Computed values

Pd$_{6}$InO$_{8}$ [Fm$\bar{3}$m] | r2SCAN | volume: 14.4 Å³ per atom
La2Co3IrSi4 [P-4m2] | r2SCAN | volume: 16.6 Å³ per atom
MgGaSi [Pnma] | r2SCAN | volume: 17.9 Å³ per atom
MgAuGa [Pnma] | r2SCAN | volume: 18.0 Å³ per atom [observed: MgAuGa (P-62m): volume = 17.62 Å³/atom (296 K, diffraction)]
Cs2HfI6 [Fm-3m] | r²SCAN+rVV10 | volume: 43.1 Å³ per atom [observed: volume = 43.46 Å³/atom (diffraction)]
Nd$_{3}$MoO$_{7}$ [P2$_{1}$2$_{1}$2$_{1}$] | r²SCAN+U | volume: 14.3 Å³ per atom
Li$_{5}$NpSe$_{5}$ [C2/m] | r2SCAN | volume: 23.0 Å³ per atom
Pd$_{7}$Ga [Fm$\bar{3}$m] | r2SCAN | volume: 14.8 Å³ per atom